Simulation summary

In experiments on Ni2SiO4 (Pnma), the ordered moment is 2.03 μB (for Ni, 2 K, neutron powder diffraction). According to r2SCAN, Ni₂SiO₄ spinel has a largest atomic moment of 1.65 μB, a magnetisation of 0.00 T and a lead of parallel spins over the best other order of -4 meV per magnetic atom.

At the r2SCAN level, MnFe4Al3 in P4/mmm (remark: the magnetic order is undecided) shows a largest atomic moment of 3.56 μB, a magnetisation of 0.44 T, a size of the spin polarisation at Fermi level of 19 % and a lead of parallel spins over the best other order of -61 meV per magnetic atom.